[GGA-PBE] MnSe (manganese selenide) in Cmcm: largest atomic moment = 3.61 μB, magnetisation = 0.00 T, size of the spin polarisation at Fermi level = 0.0 %, lead of parallel spins over the best other order = -311 meV per magnetic atom
[r2SCAN+U] Cr₂CsF₆ in I4₁/amd: largest atomic moment = 2.84 μB, magnetisation = 0.57 T, size of the spin polarisation at Fermi level = 100 %, lead of parallel spins over the best other order = 4 meV per magnetic atom
[r2SCAN+U] AuNi₂F₆ in C2/m: largest atomic moment = 1.71 μB, magnetisation = 0.30 T, lead of parallel spins over the best other order = 4.3 meV per magnetic atom
[r2SCAN+U+rVV10] Co₂IBr₂Cl in P222₁: largest atomic moment = 2.56 μB, magnetisation = 0.00 T, lead of parallel spins over the best other order = -25 meV per magnetic atom
[r2SCAN+U] Ba₃VO₆B in P3̄: largest atomic moment = 1.31 μB, magnetisation = 0.00 T, lead of parallel spins over the best other order = -163 meV per magnetic atom
[r2SCAN+U] Na3MnFe2O6 in P-1: largest atomic moment = 3.98 μB, magnetisation = 0.55 T, lead of parallel spins over the best other order = -23 meV per magnetic atom
[r²SCAN] CuRb₇F₉ in P4/mmm (remark: the magnetic order is undecided): largest atomic moment = 0.77 μB, magnetisation = 0.03 T, size of the spin polarisation at Fermi level = 100 %, lead of parallel spins over the best other order = 0.0 meV per magnetic atom
[r2SCAN+U] Co₂Cs₂O₅ in C2/c: largest atomic moment = 2.75 μB, magnetisation = 0.00 T, lead of parallel spins over the best other order = -425 meV per magnetic atom
[r2SCAN+rVV10] Cu₃Cl₄ in I4̄2m (remark: the magnetic order is undecided): largest atomic moment = 0.25 μB, magnetisation = 0.08 T, size of the spin polarisation at Fermi level = 81 %, lead of parallel spins over the best other order = 4 meV per magnetic atom
[r2SCAN+rVV10] TiZrI₄ in Pmn2₁: largest atomic moment = 1.26 μB, magnetisation = 0.00 T, lead of parallel spins over the best other order = -128.6 meV per magnetic atom
[r²SCAN] CuRbF₄ in P6̄2m: largest atomic moment = 1.12 μB, magnetisation = 0.00 T, lead of parallel spins over the best other order = -215 meV per magnetic atom
[r²SCAN] Pa2InC in P63/mmc (remark: the magnetic order is undecided): largest atomic moment = 0.13 μB, magnetisation = 0.09 T, size of the spin polarisation at Fermi level = 12 %, lead of parallel spins over the best other order = 2 meV per magnetic atom
[r²SCAN] ZnCr₆Si in Pm3̄: largest atomic moment = 2.32 μB, magnetisation = 0.00 T, size of the spin polarisation at Fermi level = 0.0 %, lead of parallel spins over the best other order = -73 meV per magnetic atom
[r2SCAN+U] Pd₂MnF₆ in Cmmm: largest atomic moment = 4.22 μB, magnetisation = 0.00 T, lead of parallel spins over the best other order = -76 meV per magnetic atom
[r²SCAN] OsMnSr₂O₆ in C2/c: largest atomic moment = 3.14 μB, magnetisation = 0.10 T, lead of parallel spins over the best other order = -138 meV per magnetic atom
[r²SCAN] Mn₄CaO₈ in Cm (remark: the magnetic order is undecided): largest atomic moment = 4.03 μB, magnetisation = 0.33 T, lead of parallel spins over the best other order = -12 meV per magnetic atom
[r²SCAN] CrSr₂SbO₆ in R3̄ (remark: the magnetic order is undecided): largest atomic moment = 2.41 μB, magnetisation = 0.00 T, lead of parallel spins over the best other order = 0.0 meV per magnetic atom; vs lab value: CrSr2SbO6 (P-1): ordered moment = 2.368 μB (for Cr, 2 K, neutron powder diffraction)
[r2SCAN+U] TiCr₂O₄ in Fd3̄m: largest atomic moment = 2.64 μB, magnetisation = 1.21 T, lead of parallel spins over the best other order = 22 meV per magnetic atom
[r²SCAN] Co₂LaB₃ in I4/mmm: largest atomic moment = 1.30 μB, magnetisation = 0.00 T, size of the spin polarisation at Fermi level = 0.0 %, lead of parallel spins over the best other order = -41 meV per magnetic atom
[r²SCAN] CoNi₂Na₃O₆ in C2/m (remark: the magnetic order is undecided): largest atomic moment = 0.86 μB, magnetisation = 0.20 T, size of the spin polarisation at Fermi level = 100 %, lead of parallel spins over the best other order = 0.0 meV per magnetic atom
[r²SCAN] OsCrBa₂O₆ in P6₃mc: largest atomic moment = 2.18 μB, magnetisation = 0.00 T, lead of parallel spins over the best other order = -323 meV per magnetic atom
[r2SCAN+rVV10] tetragonal SnPtMn₂: largest atomic moment = 3.95 μB, magnetisation = 0.01 T, size of the spin polarisation at Fermi level = 6 %, lead of parallel spins over the best other order = -97 meV per magnetic atom
[r2SCAN+U+rVV10] V₃Cu₂K₃F₂₂ in P1̄: largest atomic moment = 0.73 μB, magnetisation = 0.00 T, lead of parallel spins over the best other order = -106 meV per magnetic atom
[r2SCAN+U] U₂O₃ (uranium sesquioxide) in P3̄m1: largest atomic moment = 2.20 μB, magnetisation = 0.00 T, lead of parallel spins over the best other order = -56 meV per magnetic atom